| Formula | Space group | System | Method | Calculated band gap [eV] | expt. |
|---|---|---|---|---|---|
| cubic Cs$_3$SF | Pm-3m | lattice parameters set to Rb$_3$SF values | DSH | 4.45 | - |
| monoclinic Sn$_3$SeTe$_2$ | C2/c | under biaxial strain of -2.4% in the (001) plane, other dimensions fixed | SOGGA | 0.00 | - |
| In2PbZrO6 | R3 | on the lattice of Sc2PbZrO6 | GGA-PBEsol | 2.52 | - |
| skippenite (Bi$_2$Se$_2$Te) | - | biaxially strained by +3% in the (11-20) plane | HSE06+D3 | 1.30 | unstrained Bi2Se2Te (alloy, R-3m): band gap = 0.25 eV (ARPES at 10-80 K) |
| monoclinic Cu$_4$BeZnGe$_2$Se$_6$Te$_2$ | Pm | biaxially strained by +0.8% in the (001) plane | HSE06 hybrid DFT | 0.46 | - |
| tetragonal AgGaTe$_2$ | I-42d | under an applied pressure of 2 GPa | HSE06 hybrid DFT | 1.33 | AgGaTe2 (chalcopyrite, I-42d) at ambient pressure: band gap = 1.31 eV (300 K, direct) |
| rhombohedral Pb$_7$S$_3$SeTe$_3$ | R3m | - | HSE06 hybrid DFT | 0.70 | - |
| orthorhombic FeCoSi | Pnma | - | HISS | 0.00 | - |
| orthorhombic BiTaO$_4$ | Cmc2$_1$ | - | HSE06 hybrid DFT | 4.08 | BiTaO4 (P-1): band gap = 2.77 eV (powder, UV-visible diffuse reflectance) |
| hexagonal AuSi | P6$_3$/mmc | - | HISS+SOC | 0.00 | - |
| trigonal Hf$_4$SnS$_7$Se$_3$ | P3m1 | - | r2SCAN+D3(BJ) | 0.84 | - |
| rhombohedral KBrI$_6$ | R-3m | - | HSE06 hybrid DFT | 1.93 | - |
| orthorhombic YSc$_3$In$_2$N$_6$ | Amm2 | - | GGA-PBEsol | 0.77 | - |
| orthorhombic CSe$_2$ | Pbcn | under an applied pressure of 6 GPa | EV93 | 1.02 | - |
| monoclinic CaZrP$_2$O$_8$ | C2/m | - | HSE06 hybrid DFT | 5.65 | - |
| monoclinic In$_3$Al$_3$Se$_2$Te$_4$ | Cm | biaxially strained by -0.5% in the (001) plane | HSE06+D3 | 1.90 | - |
| tetragonal RbAuF$_4$ | P4/mmm | under an applied pressure of 2.5 GPa | HSE06 hybrid DFT | 0.00 | - |
| cubic Fe$_3$In | Pm-3n | lattice parameters set to Fe$_3$Cd values | PBEsol+DMFT | 0.00 | - |
| monoclinic BaNaNiF$_6$ | C2 | lattice parameters set to BaCuNiF$_6$ values | HSE06 hybrid DFT | 3.08 | - |
| NiCl2 | P21/c | on the lattice of PdCl2 | rVV10 | 0.00 | unstrained NiCl2 (R-3m): band gap = 4.7 eV (single crystal, 100 K, photoconductivity) |
| alpha′-Ag$_3$In | - | +3.6% strain applied along the [111] axis | GGA-PBEsol | 0.00 | - |
| TlSe-type InGaSe$_2$ | I4/mcm | +1.6% strain applied along the [110] axis | HISS | 0.37 | - |
| cubic Ba$_2$SnTiO$_6$ | Fm-3m | - | QSGW | 5.82 | - |
| orthorhombic CrV$_2$CN$_2$ | Fmmm | - | HSE06 hybrid DFT | 0.00 | - |